{"compound": "trigonal RhCo4Ni intermetallic", "space_group": "P3m1", "system": "uniaxially strained by +2.25% along [1-100]", "method": "BLYP", "average DOS within approximately ±0.2 eV of the Fermi level [states/eV per atom]": 1.232, "spin polarization near the Fermi level [%]": -49.73, "largest atomic spin magnetic moment [μB]": 1.708}
{"compound": "BiGaN2", "space_group": "R-3m", "method": "DFT (PBEsol)", "ΔEf [eV atom⁻¹]": 0.41}
{"compound": "tetragonal strontium aluminum tantalum oxide Sr2AlTaO6", "space_group": "P4/mmm", "system": "+2% (001) biaxial strain, out-of-plane dimension fixed", "method": "DFT (PBEsol)", "remark": "doubtful", "CBM effective mass [m_e]": 0.42}
{"compound": "alpha-NaOH", "space_group": "Cmcm", "system": "+1.5% isotropic strain within the (001) plane", "method": "PET-OMat-S (machine-learned potential)", "strain energy per atom [meV per atom]": 0.855, "average in-plane normal stress (+ tensile, − compressive) [GPa]": 0.799}
{"compound": "cubic potassium sodium oxide KNaO", "space_group": "F-43m", "system": "at 5 GPa", "method": "DFT (PBEsol)", "volume per atom [Å^3/atom]": 16.2}
{"compound": "cubic KLaHfTiO6", "space_group": "F-43m", "method": "DFT (PBE)", "ΔEf [eV atom⁻¹]": -3.09}
{"compound": "cubic strontium titanium lead oxide Sr2TiPbO6", "space_group": "Fm-3m", "method": "DFT-LDA", "directionally averaged hole effective mass (harmonic mean) [m_e]": 1.202}
{"compound": "PbCdSeTe", "space_group": "Pmm2", "method": "GLLB-SC", "CBM effective mass [m_e]": 0.30}
{"compound": "trigonal magnesium cadmium oxide MgCd2O3", "space_group": "P-3m1", "system": "-1% isotropic strain within the (0001) plane", "method": "revPBE", "theoretical lowest direct band-gap energy E_dir [eV]": 0.644}
{"compound": "monoclinic Sn3GeSi2N8", "space_group": "Pm", "system": "at 2 GPa", "method": "r2SCAN meta-GGA", "volume per atom [Å^3/atom]": 13.3}
{"compound": "monoclinic SnGe2SiO8", "space_group": "C2", "method": "DFT (PBEsol)", "B0 [GPa]": 14}
{"compound": "trigonal In3Al3N4As2", "space_group": "P3m1", "method": "LAK", "remark": "doubtful: it includes the strain energy of another functional's geometry", "ΔEf [eV atom⁻¹]": -0.39}
{"compound": "orthorhombic calcium lead tin oxide CaPbSn2O6", "space_group": "Pmm2", "system": "in the CaPbZr2O6 lattice", "method": "r2SCAN meta-GGA", "remark": "doubtful", "directionally averaged hole effective mass (harmonic mean) [m_e]": 2.183}
{"compound": "gray tin (Sn)", "expt.": "volume = 34.19 Å³/atom (diffraction)", "method": "r2SCAN+rVV10", "volume per atom [Å^3/atom]": 34.9}
{"compound": "ω-Ti", "expt.": "Ti (P63/mmc): volume = 17.66 Å³/atom (diffraction)", "method": "CHGNet 0.3.0 (machine-learned potential)", "volume per atom [Å^3/atom]": 17.4}
{"compound": "beta-MnO2", "expt.": "volume = 9.30 Å³/atom (diffraction)", "method": "DFT (PBEsol)", "volume per atom [Å^3/atom]": 9.1}